DFT results

Compound, Space group, System, Theory, Remark, Atomic volume [A^3/atom], expt.
LaV0.25As0.75O4, No. 14, random mixed crystal, r²SCAN, -, 14, -
Ba3ScTe5, No. 193, -, r2SCAN+rVV10, -, 34, -
Pb0.875Fe0.125S, Fm-3m, random alloy, r2SCAN+rVV10, -, 25, -
Sr3Nb4O12, No. 204, -, r²SCAN, -, 13, -
Pb2HgO2Br2, No. 12, -, r2SCAN+rVV10, -, 23, -
Pb0.75Ni0.25S, No. 225, random mixed crystal, r2SCAN+rVV10, "The cell didn't keep the structure that is given, since its atoms lie 0.40 Å (rms) from their sites, so its values are those of a distorted form", 24, -
HgCd3Te4, I-42m, -, r2SCAN+rVV10, -, 35, -
Sc0.733Y0.267Se, No. 225, random mixed crystal, r²SCAN, -, 21, -
Ti3O5, No. 12, -, r²SCAN, -, 11, volume 10.93 Å³/atom (diffraction)
Zr2InN MAX phase, -, -, r²SCAN, -, 17, -
Pb4Bi2Po2S5, No. 166, -, r2SCAN+rVV10, -, 29, -
KV4O8, No. 12, -, r2SCAN+U, -, 11, KV4O8 (I4/m): volume 11.13 Å³/atom (diffraction)
TaSe2, No. 166, -, r2SCAN+rVV10, -, 23, TaSe2 (P63/mmc): volume 21.67 Å³/atom (diffraction)
Ni2Si0.75Ge0.25O4, Fd-3m, random alloy, r2SCAN+U, -, 10, -
Cu3As0.25Sb0.75Se4, No. 121, random mixed crystal, r²SCAN, -, 22, -
Ba3Al2N4, No. 52, -, r²SCAN, -, 18, -
BaSr3Ir, No. 4, -, r2SCAN+rVV10, -, 45, -
NiPt0.75Fe0.25, No. 123, random mixed crystal, r²SCAN, -, 13, -
La0.75Lu1.25O3, Ia-3, random alloy, r²SCAN, -, 15, -
Cu2Zn0.75Mg0.25SiS4, No. 31, random mixed crystal, r²SCAN, -, 18, -
Ta2Pt3S8, No. 55, -, r²SCAN, -, 21, -
high-temperature GeS2, -, -, r2SCAN+rVV10, -, 26, volume 25.78 Å³/atom (diffraction)
Sc4HfN5, No. 71, -, r²SCAN, -, 11, -
Sn0.879Si0.121Se2, No. 164, random mixed crystal, r2SCAN+rVV10, -, 26, -
BaB4O7, Pnma, -, r²SCAN, -, 9, -
SrHf0.375Zr0.625O3, No. 140, random mixed crystal, r²SCAN, "The cell didn't keep the structure that is given, since the atoms of one kind of site moved 0.36 Å together, so its values are those of a distorted form", 14, -
V1.75Al0.25O3, C2/c, random alloy, r2SCAN+U, -, 10, -
SrCaCuZn, No. 160, -, r2SCAN+rVV10, -, 30, -
La0.7Ca0.3Mg2Ni9, No. 166, random mixed crystal, r²SCAN, -, 13, -
Ba4Ru3O10, No. 64, -, r²SCAN, -, 15, -
Ta2V0.25Co0.75O6, No. 136, random mixed crystal, r2SCAN+U, -, 12, -
SrVO3, P21/m, -, r2SCAN+U, -, 15, SrVO3 (Pm-3m): volume 11.32 Å³/atom (diffraction)